First-principles data

We ran PBEsol on Cu5Pt6As in #71 and found that its min. optical phonon freq. at Γ (imag. as negative) is 66.33 cm⁻¹. When a neutral Mo vacancy in MgZnMo2N4 in P-3m1 (32-atom cell) is calculated with r2SCAN (remark: doubtful: the moment doesn't fit the electron count, so bands are partly filled on this k-mesh), the theoretical HOMO-LUMO energy gap ΔEHL is 0.000 eV. We ran LDA on a neutral iodine-on-chlorine antisite in KICl2 in #166 (28-atom supercell, elemental reference states) (remark: doubtful: it includes the strain energy of another functional's geometry) and found that its energy of formation is 0.32 eV. We ran r2SCAN on the (110) facet of Mn3Ta2Hf in #123 (8.6 Å thick) and found that its surface formation energy is 2.44 J m⁻². When AgPS in #62 is calculated with PBEsol, the volume is 20.1 Å3/atom. We ran PBEsol on Ga2TeSe2 in #1 and found that its average electron effective mass is 0.13 m₀. We ran AM05 on Tl2WMoO8 in #71 and found that its volume is 13.9 Å3/atom. We ran PET-OMat-S (machine-learned potential) on Al6NiRh2Co3 in #71 and found that its compression modulus is 173 GPa. When manganese incorporated on the copper sublattice in low-temperature orthorhombic CuLa2O4 (on 1 of 4 sublattice sites) is calculated with r2SCAN (remark: doubtful: the cells may be in different spin or electronic states, so their differences needn't come from the stated change), the near-Fermi-level density of states (DOS, window half-width ≈ 0.4 eV) is 0.078 states/eV per atom. When the (010) surface of AgIn5 in Cmmm (13.1 Å film) is calculated with PBEsol (remark: doubtful), the near-Fermi-level density of states (DOS, window half-width ≈ 0.2 eV) is 0.398 states/eV per atom. When LiLuS2 in R-3m is calculated with HSE06, the single-crystal elastic constant C44 is 22.34 GPa, the νH is 0.240, the aggregate compressional wave velocity VP is 4.306 km/s, the speed of sound (shear waves, polycrystal) is 2.519 km/s and the elastic-constant Debye temperature TD is 309.3 K. We ran MACE-MPA-0 (machine-learned potential) on Sn2NbZrTe4Se4 in #6 (remark: doubtful: it includes the strain energy of another functional's geometry) and found that its ΔEf is -0.52 eV per atom. When Pb substituting for Bi (9-fold site) in Ba10Bi4O3 in I4/mmm (1 in 8) is calculated with r²SCAN+SOC, the near-Fermi-level density of states (DOS, window half-width ≈ 0.4 eV) is 0.437 states/eV per atom. We ran PET-OMAD-S+D3(BJ) (machine-learned potential) on Si2Ge3C3 in Cm and found that its volume is 13.3 Å3/atom. We ran r²SCAN+SOC on V5Cu in C2/m and found that its near-Fermi-level density of states (DOS, window half-width ≈ 0.4 eV) is 1.119 states/eV per atom. Experimentally, Cs2SeCl6 (Fm-3m) has a volume of 30.00 Å³/atom (diffraction). When Cs2SeCl6 in Fm-3m is calculated with r2SCAN, the volume is 31.2 Å3/atom. In experiments on undoped GaAgO2 (β, cristobalite structure, Pna21), the band gap is 2.18 eV. We ran BEEF-vdW on cadmium incorporated on the gallium sublattice in beta-GaAgO2 (on 1 of 8 sublattice sites) and found that its theoretical largest gap near EF is 0.337 eV and its theoretical HOMO-LUMO energy gap ΔEHL is 0.000 eV. When gold incorporated on the tin sublattice in scrutinyite-type SnO2 (doped with 25% gold) is calculated with HSE06, the lattice parameter a is 4.679 Å, the unit cell dimension b is 5.666 Å, the c is 5.344 Å, the average bond length at the dopant site (6 nearest neighbors) is 2.076 Å and the relative change in volume per atom is -0.015 %. We ran HSE06 on Al6CoSi2 in #189 and found that its near-Fermi-level density of states (DOS, window half-width ≈ 0.4 eV) is 0.182 states/eV per atom, its G_VRH is 77.39 GPa, its VRH Young's modulus is 187.6 GPa, its single-crystal elastic constant C11 is 234.0 GPa, its single-crystal elastic constant C12 is 70.18 GPa and its single-crystal elastic constant C13 is 43.68 GPa. When V2Ta2Si4AsP3 in #107 is calculated with PBEsol, the near-Fermi-level density of states (DOS, window half-width ≈ 0.4 eV) is 0.260 states/eV per atom and the E_mix (ref. TaVSi2As2 and TaVSi2P2, both P4mm) is 17.73 meV/atom. We ran PBEsol on a neutral Sn vacancy (site 1 of 2) in MgIn12Sn3 in P4/mmm (32-atom cell, from the pure elements) and found that its energy of formation is 0.48 eV. When the (001) surface of RbAuCdS2 in Pcca (10.4 Å film) is calculated with vdW-DF3-opt1, the E_vac − E_VBM is 3.93 eV. We ran r²SCAN+SOC on the (100) facet of TaZrSi in #129 (9.5 Å thick) and found that its work function Φ is 4.04 eV. When a neutral boron interstitial in Pd2YSb in #194 (32-atom supercell) is calculated with r²SCAN+SOC, the near-Fermi-level density of states (DOS, window half-width ≈ 0.4 eV) is 0.475 states/eV per atom. When InAl9Ga2P6Sb6 in #6 (distant pair) is calculated with LDA (remark: doubtful: it includes the strain energy of another functional's geometry), the pair interaction energy E_int (negative values indicate attraction) is 0.012 eV. When NiZr2AsP in #194 is calculated with r²SCAN+rVV10, the near-Fermi-level density of states (DOS, window half-width ≈ 0.4 eV) is 0.258 states/eV per atom. We ran HSE06 on a (101) slab of ScY3Mg2 (t_film ≈ 14 Å, surface ∥ parent {301}_tet, In replacing the outermost Mg) and found that its work function Φ is 3.60 eV. When the (100) facet of GaPdMg in #62 (8.7 Å thick) is calculated with r²SCAN+rVV10+SOC (remark: doubtful: it includes the strain energy of another functional's geometry), the surface formation energy is 1.35 J m⁻². When neutral interstitial copper in Cu3FrS2 in #164 (36-atom supercell) is calculated with HSE06, the theoretical largest gap near EF is 1.454 eV, the theoretical HOMO-LUMO energy gap ΔEHL is 0.537 eV, the total spin moment per cell is 1 μB and the maximum local spin moment is 0.169 μB. We ran HSE06 on a neutral S vacancy (next to 2 Cu and 2 Pt) in PtCuPS2 in Cmc21 (30-atom cell) and found that its theoretical largest gap near EF is 0.357 eV and its theoretical HOMO-LUMO energy gap ΔEHL is 0.357 eV. We ran HSE06 on the (110) surface of Cs3IrH6 in Fm-3m (6.3 Å film) and found that its E_vac − E_VBM is 3.46 eV. We ran HSE06 on the (100) facet of RhIrBaB2 in #119 (5.8 Å thick) and found that its theoretical band gap is 0.00 eV.